DFT results

wurtzite AlN [P63mc], +2.4% biaxial strain in the (11-20) plane by GW (G0W0 from PBE) => computed VBM–CBM gap 5.49 eV; vs lab value: unstrained AlN (wurtzite, P63mc): band gap 6.02 eV (298 K)
SrTiO3 [Pm-3m], keeping the SrHfO3 lattice by GW (G0W0 from LDA) => computed VBM–CBM gap 2.74 eV; vs lab value: unstrained SrTiO3 (perovskite, Pm-3m): band gap 3.25 eV (ellipsometry)
InAlSb2 [P3m1] by GW (G0W0 from PBE) => computed VBM–CBM gap 0.71 eV
InAl2Sb3 [P3m1], uniaxial strain ε = +0.5% along [0001] by PBEsol => computed VBM–CBM gap 0.62 eV
AlGaN2 [P3m1], -1% uniaxial strain along [1-100] by PBE => computed VBM–CBM gap 2.66 eV
KNaH4N2 [Pm] by PBE => computed VBM–CBM gap 1.77 eV
Li8GeO6 [P6_3cm] by LDA => computed VBM–CBM gap 3.86 eV
ZnCdAl [P4mm], [110] axis strained by -3%, remaining dimensions unchanged by LDA => computed VBM–CBM gap 0.00 eV
rhombohedral perovskite CsGeI3 by HSEsol => computed VBM–CBM gap 0.65 eV; vs lab value: band gap 1.6 eV
ZnCdAl4O8 [F-43m] by HSE06 => computed VBM–CBM gap 5.04 eV
NiCo2Se4 [Fd-3m] by RPBE => computed VBM–CBM gap 0.00 eV
CaPbTi2O6 [P4/mmm] by HSE06 => computed VBM–CBM gap 3.31 eV
WVSe2Te2 [P3m1], keeping the WMoSe2Te2 lattice by rev-vdW-DF2 => computed VBM–CBM gap 0.00 eV
In2O3 [Pnma] by LAK => computed VBM–CBM gap 1.13 eV; vs lab value: In2O3 (cubic, Ia-3): band gap 2.8 eV
Ba3HfTi2O9 [P4/mmm] by mBJ => computed VBM–CBM gap 2.69 eV
fluorite-type NiSi2, (001) plane strained biaxially by -1.2% by PBEsol => computed VBM–CBM gap 0.00 eV